Q: What does GGA-PBEsol give for LiNO3 (No. 167)?
A: The a is 4.688 Å, the c-axis lattice parameter is 14.89 Å, the density is 2.424 g/cc and the average nearest-neighbour interatomic distance is 1.435 Å.
Experiment gives it a = 4.692, c = 15.22 Å and a density of 2.38 g/cm³ (given as specific gravity).

Q: What does GGA-PBEsol give for BeZnS2 (No. 156)?
A: The a is 3.596 Å, the c-axis lattice parameter is 5.959 Å, the density is 3.446 g/cc, the average nearest-neighbour interatomic distance is 2.156 Å, the shortest Be–X distance (X in the first shell) is 2.090 Å and the maximum first-shell bond length around beryllium is 2.174 Å.

Task: estimate the GGA-PBEsol result for BaAlGeH (No. 156).
Answer: a 4.330 Å, c-axis lattice parameter 5.100 Å, density 4.771 g/cc and average nearest-neighbour interatomic distance 2.148 Å
As measured, BaAlGeH (P3m1) has a = 4.345 Å (powder diffraction).

Task: estimate the r²SCAN result for rutile OsO2 (remark: doubtful).
Answer: a 4.484 Å, c-axis lattice parameter 3.208 Å and average nearest-neighbour interatomic distance 1.954 Å
In the lab, it shows a = 4.51, c = 3.19 Å (tetragonal).

Q: What does GGA-PBEsol give for PdTe2 (No. 164)?
A: The a is 4.039 Å, the c-axis lattice parameter is 5.074 Å, the density is 8.377 g/cc, the average nearest-neighbour interatomic distance is 2.697 Å, the shortest Pd–X distance (X in the first shell) is 2.697 Å and the maximum first-shell bond length around palladium is 2.697 Å.
In the lab, PdTe2 (P-3m1) shows a = 4.037, c = 5.132 Å (merenskyite) and a density of 8.33 g/cm³ (Cd(OH)2 (C6) type, single crystal, pycnometry).

Q: What does GGA-PBEsol give for zinc-blende CdSe (F-43m) (at 4.5 GPa)?
A: The a is 5.945 Å, the density is 6.050 g/cc, the average nearest-neighbour interatomic distance is 2.574 Å, the shortest Se–X distance (X in the first shell) is 2.574 Å, the maximum first-shell bond length around selenium is 2.574 Å and the volume change is -6.976 %.
In experiments on CdSe (zincblende, F-43m) at ambient pressure, the density is 5.74 g/cm³ (300 K). In experiments on CdSe (β (cubic), F-43m) at ambient pressure, a = 6.05 Å.

Q: What does GGA-PBEsol give for delafossite CuAlO2 (No. 166)?
A: The a is 2.851 Å, the c-axis lattice parameter is 16.93 Å, the density is 5.124 g/cc, the average nearest-neighbour interatomic distance is 1.869 Å, the shortest Cu–X distance (X in the first shell) is 1.856 Å and the maximum first-shell bond length around copper is 1.856 Å.
In experiments on CuAlO2 (R-3m), a = 2.854, c = 16.926 Å (delafossite, single crystal, hexagonal setting, single-crystal X-ray diffraction) and the density is 5.104 g/cm³ (rhombohedral, X-ray).

Q: What does GGA-PBEsol give for beta-Sn (I41/amd)?
A: The a is 5.825 Å, the c-axis lattice parameter is 3.167 Å, the density is 7.338 g/cc, the average nearest-neighbour interatomic distance is 3.018 Å and the minimum distance from Sn to any other atom is 3.018 Å.
Experimentally, it has a = 5.83, c = 3.18 Å (β) and a density of 7.3 g/cm³ (white tin, 293 K).

Task: estimate the GGA-PBEsol result for Sr (Fm-3m).
Answer: a 5.919 Å, density 2.807 g/cc, average nearest-neighbour interatomic distance 4.185 Å and mean interatomic distance between strontium and its 12 nearest neighbouring atoms 4.185 Å
Experiment gives it a = 6.085 Å (α, fcc, 298 K) and a density of 2.6 g/cm³ (α, 300 K).

Task: estimate the GGA-PBEsol result for B20 CoSi (No. 198) (under 3 GPa).
Answer: a 4.369 Å, density 6.932 g/cc, average nearest-neighbour interatomic distance 2.290 Å, shortest Co–X distance (X in the first shell) 2.290 Å, maximum first-shell bond length around cobalt 2.688 Å and volume change -1.192 %
As measured, CoSi (cubic chiral B20 (FeSi type), P213) at ambient pressure has a = 4.444 Å (single crystal, 300 K, single-crystal X-ray diffraction). As measured, CoSi (cubic, P213) at ambient pressure has a density of 6.65 g/cm³.

Q: What does GGA-PBEsol give for wurtzite MgTe?
A: The a is 4.561 Å, the c-axis lattice parameter is 7.413 Å, the density is 3.778 g/cc and the average nearest-neighbour interatomic distance is 2.787 Å.
When it is measured, a = 4.53, c = 7.34 Å (wurtzite) and the density is 3.85 g/cm³ (wurtzite).

Q: What does GGA-PBEsol give for CaIn2 (No. 194)?
A: The a is 4.858 Å, the c-axis lattice parameter is 7.621 Å, the density is 5.750 g/cc and the average nearest-neighbour interatomic distance is 2.999 Å.
Experimentally, it has a = 4.895, c = 7.75 Å (CaIn2 type).

Task: estimate the r²SCAN result for rock-salt PbSe (Fm-3m) (at 4 GPa).
Answer: a 6.042 Å, density 8.616 g/cc, average nearest-neighbour interatomic distance 3.021 Å, shortest Pb–X distance (X in the first shell) 3.021 Å, maximum first-shell bond length around lead 3.021 Å and volume change -6.477 %
Experimentally, PbSe (Fm-3m) at ambient pressure has a = 6.147 Å (300 K) and a density of 8.1 g/cm³ (300 K).

Q: What does GGA-PBEsol give for SrGaSnH (No. 156) ((0001) biaxial strain, ε = +0.8%)?
A: The a is 4.458 Å, the c-axis lattice parameter is 4.989 Å, the density is 5.359 g/cc, the average nearest-neighbour interatomic distance is 2.182 Å, the shortest Ga–X distance (X in the first shell) is 1.732 Å and the maximum first-shell bond length around gallium is 1.732 Å.
Experimentally, unstrained SrGaSnH (P3m1) has a = 4.483, c = 5.191 Å (diffraction).

Task: estimate the GGA-PBEsol result for fluorite-type CoSi2 (Fm-3m) (at 20 GPa).
Answer: a 5.164 Å, density 5.553 g/cc, average nearest-neighbour interatomic distance 2.236 Å, shortest Si–X distance (X in the first shell) 2.236 Å, maximum first-shell bond length around silicon 2.236 Å and volume change -8.168 %
When CoSi2 (CaF2 structure, Fm-3m) at ambient pressure is measured, a = 5.356 Å (298 K). When CoSi2 (fluorite, Fm-3m) at ambient pressure is measured, the density is 4.94 g/cm³ (pycnometry).

Task: estimate the GGA-PBEsol result for zinc-blende CdS (F-43m).
Answer: a 5.835 Å, density 4.832 g/cc and average nearest-neighbour interatomic distance 2.526 Å
Experimentally, it has a = 5.82 Å (cubic, X-ray diffraction) and a density of 4838 kg/m³ (sphalerite).

Q: What does GGA-PBEsol give for HfZr3Al2C2 (No. 156)?
A: The a is 3.278 Å, the c-axis lattice parameter is 14.46 Å, the density is 6.542 g/cc and the average nearest-neighbour interatomic distance is 2.454 Å.

Task: estimate the GGA-PBEsol result for AlPO4 (I-4).
Answer: a 5.022 Å, c-axis lattice parameter 7.426 Å, density 2.163 g/cc and average nearest-neighbour interatomic distance 1.579 Å
Experiment gives AlPO4 (berlinite (α-quartz type), P3121) a density of 2.618 g/cm³ (298 K, X-ray diffraction).

Task: estimate the GGA-PBEsol result for anti-NiAs-type NbN ((0001) biaxial strain, ε = -2.4%).
Answer: a 2.887 Å, c-axis lattice parameter 5.582 Å, density 8.810 g/cc, average nearest-neighbour interatomic distance 2.174 Å, shortest N–X distance (X in the first shell) 2.174 Å and maximum first-shell bond length around nitrogen 2.174 Å
Experimentally, unstrained NbN (B8_1, P63/mmc) has a = 2.967, c = 5.538 Å. Experimentally, unstrained NbN (fcc, Fm-3m) has a density of 8.4 g/cm³ (298 K).

Q: What does GGA-PBEsol give for half-Heusler YPtSb?
A: The a is 6.528 Å, the density is 9.687 g/cc, the average nearest-neighbour interatomic distance is 2.827 Å and the mean interatomic distance between yttrium and its 4 nearest neighbouring atoms is 2.827 Å.
Experimentally, YPtSb (F-43m) has a = 6.532 Å (powder).

Task: estimate the r²SCAN result for Ge3Si (P-4m2) (-3% biaxial strain in the (001) plane).
Answer: a 3.849 Å, c-axis lattice parameter 5.719 Å, density 4.821 g/cc, average nearest-neighbour interatomic distance 2.388 Å, shortest Ge–X distance (X in the first shell) 2.378 Å and maximum first-shell bond length around germanium 2.417 Å

Task: estimate the r²SCAN result for Al4PAs3 (No. 160).
Answer: a 3.977 Å, c-axis lattice parameter 38.98 Å, density 3.393 g/cc and average nearest-neighbour interatomic distance 2.422 Å

Task: estimate the GGA-PBEsol result for B2 RuGa (No. 221).
Answer: a 2.989 Å, density 10.62 g/cc, average nearest-neighbour interatomic distance 2.589 Å, shortest Ru–X distance (X in the first shell) 2.589 Å and maximum first-shell bond length around ruthenium 2.589 Å
In the lab, it shows a = 3.01 Å (CsCl type).

Task: estimate the GGA-PBEsol result for BaHgO2 (No. 166).
Answer: a 4.114 Å, c-axis lattice parameter 19.27 Å, density 6.526 g/cc and average nearest-neighbour interatomic distance 2.140 Å
Measurements on BaHgO2 (R-3m) find a = 4.099, c = 19.355 Å (powder, diffraction).

Task: estimate the GGA-PBEsol result for YAuSn (No. 186).
Answer: a 4.641 Å, c-axis lattice parameter 7.334 Å, density 9.823 g/cc and average nearest-neighbour interatomic distance 2.842 Å
Experiment gives it a = 4.636, c = 7.373 Å (diffraction).

Task: estimate the GGA-PBEsol result for wurtzite BP (P63mc) (+2% biaxial strain in the (0001) plane).
Answer: a 3.243 Å, c-axis lattice parameter 5.263 Å, density 2.894 g/cc, average nearest-neighbour interatomic distance 1.979 Å, shortest B–X distance (X in the first shell) 1.979 Å and maximum first-shell bond length around boron 1.983 Å
Measurements on unstrained BP (sphalerite, F-43m) find a density of 2.9 g/cm³ (low-temperature form).

Task: estimate the GGA-PBEsol result for alpha-AlH3 (remark: doubtful).
Answer: a 4.312 Å
When AlH3 (R-3c) is measured, a = 4.449, c = 11.804 Å (α).

Task: estimate the GGA-PBEsol result for InAlN2 (No. 160).
Answer: a 3.301 Å, c-axis lattice parameter 16.39 Å, density 5.468 g/cc, average nearest-neighbour interatomic distance 1.951 Å, shortest N–X distance (X in the first shell) 1.861 Å and maximum first-shell bond length around nitrogen 2.174 Å

Task: estimate the GGA-PBEsol result for galena (PbS) (No. 225).
Answer: a 5.901 Å, density 7.736 g/cc and average nearest-neighbour interatomic distance 2.950 Å
Measurements on PbS (Fm-3m) find a = 5.9 Å (FCC) and a density of 7.61 g/cm³ (cubic).

Q: What does GGA-PBEsol give for IrO2 (No. 136) ((001) biaxial strain, ε = -2.4%)?
A: The a is 4.364 Å, the c-axis lattice parameter is 3.202 Å, the density is 12.21 g/cc, the average nearest-neighbour interatomic distance is 1.923 Å, the shortest Ir–X distance (X in the first shell) is 1.923 Å and the maximum first-shell bond length around iridium is 1.979 Å.
Experimentally, unstrained IrO2 (P42/mnm) has a = 4.517, c = 3.159 Å (powder, from Ir-Ir distances fitted to Ir L3-edge EXAFS). Experimentally, unstrained IrO2 (tetragonal, P42/mnm) has a density of 11.7 g/cm³ (298 K).

Q: What does GGA-PBEsol give for L12 NaPb3?
A: The a is 4.849 Å, the density is 9.388 g/cc and the average nearest-neighbour interatomic distance is 3.429 Å.
As measured, it has a = 4.88 Å (fcc).

Task: estimate the GGA-PBEsol result for CsCl-type NiAl.
Answer: a 2.862 Å, density 6.067 g/cc, average nearest-neighbour interatomic distance 2.479 Å and mean interatomic distance between nickel and its 8 nearest neighbouring atoms 2.479 Å
As measured, it has a = 2.88 Å (B2, kappa-iii precipitate in cast nickel-aluminium bronze) and a density of 5.91 g/cm³ (CsCl type (B2), theoretical density).